First-principles data

| compound | symmetry | system | theory | remark | result | experiment |
|---|---|---|---|---|---|---|
| Mg4CdNiO6 | P2/m, #10 | - | PET-OMat-S (machine-learned potential) | - | volume 10.3 Å³ per atom | - |
| CsRbF2 | P4/mmm | - | DFT-PBE | - | volume 26.3 Å³ per atom | - |
| TaNbC2 | R-3m, #166 | - | PET-OMat-S (machine-learned potential) | - | volume 11.3 Å³ per atom | - |
| LiNa2CuTe2 | P-6m2, #187 | - | PET-OMat-S (machine-learned potential) | without LO-TO splitting | top optical phonon 412 cm⁻¹ | - |
| RhFe4 | R-3m, #166 | - | WC | - | density of states within about 0.2 eV of the Fermi level 1.393 states/eV per atom; spin polarisation near the Fermi level 2.28 %; largest spin moment on one atom 2.517 μB | - |
| Ga5AlN4As2 | P3m1, #156 | - | DFT-PBEsol | - | energy of formation -0.27 eV per atom | - |
| TiMoCoAl | F-43m | - | DFT-PBE | - | lowest optical phonon at the zone centre (negative if imaginary) 139.9 cm⁻¹ | - |
| Rb5NaSe3 | P-62m | - | PET-MAD-S 1.6 (machine-learned potential) | - | volume 40.7 Å³ per atom | - |
| MoIr | P-3m1, #164 | - | DFT-PBEsol | - | energy of formation -0.07 eV per atom | - |
| rock-salt CsCl | - | - | PBE+SOC | - | volume 44.0 Å³ per atom | volume = 43.24 Å³/atom (diffraction) |
| cotunnite (PbCl2) | - | -1.6% axial strain in the [100] direction | DFT-r2SCAN | - | volume 26.5 Å³ per atom | unstrained PbCl2 (Pnma): volume = 25.91 Å³/atom (diffraction) |
| Mg2GeSiO6 | R3, #146 | - | SCAN | - | theoretical smallest direct gap 5.434 eV | - |